HSE06 run on monoclinic K2HgSe2 (C2/m) finished: theoretical band gap = 2.62 eV
r2SCAN shifted to the HSE06 gap run on triclinic Ba6Ti2Nb10Si8O51 (P1) finished: refractive index at 589 nm (at 29° from c) = 1.98, refractive index at 589 nm (nearly perpendicular to the bc plane) = 1.98, refractive index at 589 nm (at 36° from b) = 2.04
r2SCAN run on orthorhombic Y6CoAl2 (Imm2) finished: density = 4.51 g/cm³
r2SCAN+rVV10 run on monoclinic CH6Cl6N3Sb (P2_1/c) finished: volume = 16.4 Å³ per atom
r2SCAN run on HoHP4O12 (P21/c) finished: elastic constant (C46) = -1.4 GPa
r2SCAN run on orthorhombic CuPd2Te2 (Ibam) finished: states at the Fermi level = 0.56 per eV per atom
HSE06 run on monoclinic AgMgP2O7 (C2) finished: theoretical band gap = 2.22 eV
r2SCAN run on monoclinic Li3Ba2TaN4 (C2/c) finished: electron density of states mass = 3.0 m_e, effective density of conduction states at 300 K = 1.3e+20 per cm³, distance to the next conduction band = 0.05 eV, hole mass = 2.6 m_e, hole density of states mass = 6.1 m_e, effective density of valence states at 300 K = 3.8e+20 per cm³
r2SCAN run on monoclinic Sr2Pt2In3 (C2/m) finished: field gradient Vzz (Sr) = -7.40 ×10²¹ V/m², field gradient's asymmetry (Sr) = 0.47, quadrupole coupling size (Sr) = 54.6 MHz, highest NQR line (Sr) = 8.94 MHz
r2SCAN run on hexagonal Nb2PdGa3 (P6_3/mmc) finished: resistivity times mean free path along worst axis = 35.2 ×10⁻¹⁶ Ω m²
r2SCAN run on orthorhombic Ca6Ag5In (Cmmm) finished: mean Bader charge (Ca) = 1.33 e, mean Bader charge (Ag) = -1.31 e, mean Bader charge (In) = -1.44 e
HSE06 run on monoclinic Mg2NiWO6 (P2_1/c) finished: theoretical band gap = 3.96 eV
r2SCAN run on orthorhombic Sm2SiO4Se (Pbcm) (remark: 4f levels left out) finished: energy above hull = 0.0 meV/atom, density = 6.60 g/cm³ [lab value: density = 6.595 g/cm³ (orthorhombic, calculated from X-ray cell)]
r2SCAN run on monoclinic SrMg3Ga (P2_1/m) finished: volume = 26.3 Å³ per atom
r2SCAN run on orthorhombic Hf3CTe (Cmcm) finished: unscreened plasma energy of free electrons = 2.63 eV, least unscreened plasma energy over polarisations = 2.09 eV, lowest plasmon = 18.95 eV, sunlight absorbed by an opaque piece = 46 %, daylight through a 10 nm film = 29 %, width of hyperbolic range = 0.00 eV
r2SCAN run on rhombohedral PbTa3(PO4)6 (R3) finished: theoretical least direct gap = 2.42 eV, theoretical band gap with spin-orbit coupling = 0.49 eV
r2SCAN+rVV10 shifted to the HSE06 gap run on triclinic HgC2NH2I2 (P-1) finished: refractive index at 589 nm (at 44° from a) = 1.97, refractive index at 589 nm (at 23° from b) = 2.00, refractive index at 589 nm (at 27° from c) = 2.40
r2SCAN run on BaLa2O4 (Pnma) finished: mean Bader charge (Ba) = 1.52 e, mean Bader charge (La) = 2.07 e, mean Bader charge (O) = -1.42 e
r2SCAN run on CrTa3S6 (P6322) finished: net moment = 0.30 μB per atom [lab value: saturation moment per atom = 0.273 μB (2 K, M(H) magnetometry)]
r2SCAN run on orthorhombic NaNbO3 (Pna2_1) finished: electron density of states mass = 1.4 m_e, effective density of conduction states at 300 K = 4.3e+19 per cm³, distance to the next conduction band = 0.00 eV, hole mass = 4.0 m_e, hole density of states mass = 8.6 m_e, effective density of valence states at 300 K = 6.3e+20 per cm³
r2SCAN+rVV10 run on monoclinic AgTeAt (C2/m) finished: volume = 33.0 Å³ per atom
r2SCAN run on tetragonal Nb6WRh (I4/mmm) finished: states at Fermi level with spin-orbit coupling = 0.64 per eV per atom, cohesive energy with spin-orbit coupling = 6.50 eV/atom
r2SCAN run on rhombohedral Mg2Cu3Al2 (R-3m) finished: states at the Fermi level per eV per atom of its element (Cu 3d) = 0.059, states at the Fermi level per eV per atom of its element (Al 3p) = 0.35
r2SCAN run on triclinic AgSO4 (P-1) finished: mean Bader basin volume (Ag) = 18.1 Å³, mean Bader basin volume (S) = 3.5 Å³, mean Bader basin volume (O) = 15.1 Å³
r2SCAN+rVV10 run on hexagonal La6PtSb2 (P-62m) finished: theoretical band gap with spin-orbit coupling = 0.00 eV
r2SCAN run on monoclinic CrAu5 (C2/m) finished: states at the Fermi level per eV per atom of its element (Cr 3d) = 0.42, states at the Fermi level per eV per atom of its element (Au 5d) = 0.071
r2SCAN+U run on monoclinic BaNiPuO6 (P2_1/c) finished: mean electron mass = 5.10 electron masses
r2SCAN shifted to the HSE06 gap run on CaSc2S4 (Pnma) finished: refractive index at 589 nm (along a) = 2.68, refractive index at 589 nm (along b) = 2.77, refractive index at 589 nm (along c) = 2.76
r2SCAN run on orthorhombic Y3Cu4Ga4 (Immm) finished: energy of formation = -0.50 eV per atom
r2SCAN run on monoclinic Sc4Ni2InSi4 (C2/m) finished: electrons per atom (filled shells, Sc 3d) = 2.0, band centre from the Fermi level (filled shells, Sc 3d) = -2.10 eV, electrons per atom (filled shells, Ni 3d) = 8.9, band centre from the Fermi level (filled shells, Ni 3d) = -2.39 eV, electrons per atom (filled shells, In 5s) = 1.1, band centre from the Fermi level (filled shells, In 5s) = -6.47 eV
r2SCAN run on orthorhombic NbV2Sb (Ama2) finished: volume = 16.1 Å³ per atom
r2SCAN+rVV10 run on SbTe2 (Cmce), 121Sb Mössbauer spectrum finished: isomer shift against InSb (Sb) = -4.44 mm/s, quadrupole coupling (Sb) = 3.37 mm/s, field gradient Vzz (Sb) = -7.69 ×10²¹ V/m², field gradient's asymmetry (Sb) = 0.84